DFT results

Formula; Symmetry; Case; Method; Remark; Result; experiment
orthorhombic C6H11NO2; Pna2_1, orthorhombic; at 6 GPa; M06-SX; -; calculated band gap Eg 6.78 eV; -
monoclinic C4H7N3Se2; P2_1/c, monoclinic; -; rVV10; -; formation enthalpy 0.03 eV per atom; -
ZrTaSn2S8; P2/m; +2.4% biaxial strain in the (100) plane, other dimensions held; rev-vdW-DF2; -; "electronic density of states near the Fermi level (within about 0.4 eV) 0.241 states/eV per atom; strain energy 7.936 meV/atom; average in-plane stress (tensile positive) 2.350 GPa"; -
rhombohedral silver arsenate; R3c, rhombohedral; uniaxial strain ∥ [11-20]: -1%; DFT-r2SCAN; -; "strain energy 0.151 meV/atom; longitudinal stress in uniaxial tension (+) or compression (−) -0.284 GPa"; -
trigonal praseodymium oxyselenide; P-3m1, trigonal; fixed Pr2O2S cell; DFT-HSE06; -; largest local spin magnetic moment μ_spin 1.875 Bohr magnetons; -
Ca2CoTeO6; P21/c; spins alternating (001) planes; N12; -; largest local spin magnetic moment μ_spin 2.463 Bohr magnetons; Ca2CoTeO6 (P21/c): ordered moment = 2.37 μB (for Co, 2.2 K, neutron powder diffraction)
Ti2Si2O7; C2/m; -; MACE-MPA-0 (machine-learned potential); without LO-TO splitting; highest Γ-point phonon frequency 1125 cm⁻¹; -
rhombohedral Sn3Si2; R-3m, rhombohedral; at 2 GPa; DFT-r2SCAN; -; average volume per atom 27.8 A^3/atom; -
trigonal Ca2Ni3CuSiGe; P3m1, trigonal; -; MACE-MPA-0 (machine-learned potential); -; formation enthalpy -0.45 eV per atom; -
hexagonal SmCo3B2; P6/mmm, hexagonal; -; PBEsol+SOC; -; net magnetization 0.80 μB per atom; saturation moment per atom = 0.03 μB (powder, 4.2 K, magnetization in fields to 5 T)
CrCoPt6; P4mm; +2% biaxial strain in the (001) plane, other dimensions held; DFT-HSE06; -; calculated band gap Eg 0.00 eV; -
rhombohedral Mn2Fe2Co3; R3m, rhombohedral; -; SevenNet-0 (machine-learned potential); -; average volume per atom 11.0 A^3/atom; -
orthorhombic In3GaAs2Sb2; Pmm2, orthorhombic; under biaxial strain of +3% in the (001) plane; M05; -; calculated band gap Eg 0.77 eV; -
monoclinic V10Fe; C2/m, monoclinic; -; DFT-HSE06; -; electronic density of states near the Fermi level (within about 0.4 eV) 0.846 states/eV per atom; -
tetragonal CrPt2In; P4/mmm, tetragonal; under biaxial strain of +2.4% in the (001) plane; WC; -; largest local spin magnetic moment μ_spin 3.806 Bohr magnetons; -
cubic ScHfIrCo; F-43m, cubic; under biaxial strain of +1% in the (110) plane; MACE-MPA-0 (machine-learned potential); -; "strain energy 2.418 meV/atom; average in-plane stress (tensile positive) 2.305 GPa"; -
hexagonal PuNi5; P6/mmm, hexagonal; under biaxial strain of +1% in the (0001) plane; DFT-PBEsol; -; average in-plane stress (tensile positive) 3.102 GPa; -
VAsO5; P4/nmm; -; DD-RSH-CAM; -; "calculated minimum direct band gap 5.450 eV; median energy of optical transitions 10.26 eV"; -
monoclinic TaW7; C2/m, monoclinic; -; DFT-PBEsol; -; "S-wave velocity of the polycrystalline material 2.768 km/s; Debye temperature from elastic constants 365.9 K"; -
orthorhombic SrAg2SnS4; I222, orthorhombic; uniaxial strain ∥ [010]: -0.8%; DFT-PBEsol; -; "strain energy 0.164 meV/atom; longitudinal stress in uniaxial tension (+) or compression (−) -0.227 GPa"; -
rhombohedral MoPt3; R-3m, rhombohedral; -; DFT-HSE06; -; calculated band gap Eg 0.00 eV; -
monoclinic Li5BiO5; C2/m, monoclinic; -; MACE-MPA-0 (machine-learned potential); -; bulk modulus B0 81 GPa; -
monoclinic Sn3Se4; P2_1/c, monoclinic; -; DFT (LDA); -; electronic density of states near the Fermi level (within about 0.4 eV) 0.368 states/eV per atom; -
rhombohedral MgLa2SnO6; R-3, rhombohedral; -; WC; doubtful; hole eff. mass (directional harmonic avg.) 1.849 mₑ; -